DFT results

Task: estimate the PBEsol result for Ruddlesden-Popper Ba2SnO4 ((110) biaxial strain, ε = -1.5%).
Answer: lattice constant a 4.146 Å, unit cell dimension c 12.96 Å, mass per unit volume 6.817 g/cm^3, average nearest-neighbor distance 2.197 Å, distance from tin to the closest atom in its first coordination shell 2.055 Å and maximum first-shell Sn–neighbour separation r_max 2.073 Å
In the lab, Ba2SnO4 (I4/mmm) shows a density of 6.4 g/cm³ (nanostructure, experimental, nanocrystalline powder, hydrostatic in toluene). In the lab, unstrained Ba2SnO4 (K2MgF4 type, I4/mmm) shows a = 4.14, c = 13.295 Å.

Q: What does WC give for marcasite-type RuAs2 [#58]?
A: The volume per atom is 17.0 Å3/atom.
In the lab, it shows a volume of 16.61 Å³/atom (diffraction).

Task: estimate the PBEsol result for ZrGe2N4 [#160] (ε = +3% along [0001], all other strain components zero) (remark: doubtful).
Answer: hole effective mass (harmonic mean over directions) 0.328 mₑ and strain energy per atom 6.822 meV per atom

Q: What does GW (G0W0@LDA) give for ordered W0.5Mo0.5Te2 [#187] ((0001) plane strained biaxially by +4.5%, remaining dimensions unchanged)?
A: The calculated VBM–CBM gap is 0.69 eV.

Task: estimate the HSE06@PBE result for a sheet of SnS (+3% biaxial strain in its plane).
Answer: EA 3.04 eV

Q: What does PBE give for an ultrathin sheet of CaCdCl4 (uniaxial strain of +3% in the sheet plane, transverse to the shortest primitive vector)?
A: The resulting in-plane strain in the transverse direction is -0.756 %.

Q: What does PBE give for a sheet of Ge2PbC3?
A: The DOS within ~0.2 eV of EF is 0.171 states/eV per atom.

Task: estimate the PBEsol result for HfSi2N4 [#6].
Answer: ⟨d⟩ from the Hf site to its 4 NNs 2.000 Å

Task: estimate the GW (G0W0@PBE) result for Y2HfGeO7 [#8].
Answer: calculated VBM–CBM gap 6.16 eV

Task: estimate the PBEsol result for YTaC2 [#166].
Answer: lowest optical-branch frequency at the BZ center (negative for an imaginary mode) 144.0 cm^-1

Q: What does PBEsol give for TaW7 [P2/m]?
A: The DOS within ~0.2 eV of EF is 0.401 states/eV per atom.

Task: estimate the PBE+D4 result for Ga3Al3N5As [#8].
Answer: heat of formation -0.75 eV atom⁻¹